Computed values

| Compound | Symmetry | System | measured | Theory | Remark | Volume [Å³ per atom] |
|---|---|---|---|---|---|---|
| Mg4ZnAl | I422 | - | - | BLYP+SOC | - | 21.4 |
| LiPtIn2 | Fm-3m | - | - | LDA | - | 16.7 |
| MoRu2Ni2 | I4mm | - | - | HSE06 | - | 12.6 |
| GeClBr | C2/m | - | - | rVV10 | doubtful: it relaxed to a cell whose proportions differ from the given one's by over 8% | 28.4 |
| KClF2 | P6_3/mmc | - | - | LDA | - | 20.1 |
| Sc4PdNi2Cu | R-3m | -0.5% biaxial strain in the (10-10) plane | - | r2SCAN+rVV10 | - | 16.2 |
| Na2GeCl4 | Cmmm | - | - | HISS | - | 25.8 |
| ZnTl2Cl2 | I4/mmm | - | - | PET-MAD-S 1.6 (machine-learned potential) | - | 37.0 |
| ordered Hf0.75Zr0.25N | Cmmm | - | - | HSE06 | - | 11.6 |
| MnIr | Pmma | - | MnIr (P4/mmm): volume = 13.53 Å³/atom (diffraction) | HSE06 | doubtful: it relaxed to a cell whose proportions differ from the given one's by over 8% | 14.4 |
| Y3LuB4 | Cm | - | - | r2SCAN | - | 18.0 |
| RuRh2In3 | P4/mmm | - | - | MS-PBEl | - | 16.4 |
| HfTa2W3C6 | P4mm | - | - | PET-MAD-S 1.6 (machine-learned potential) | - | 10.9 |
| BaIrRhP2 | I-4m2 | - | - | PBEsol | - | 19.3 |
| SrPd2Ga | R-3m | - | - | BEEF-vdW | - | 22.9 |
| Mg4NiGa | I422 | - | - | vdW-DF3-opt1 | - | 17.9 |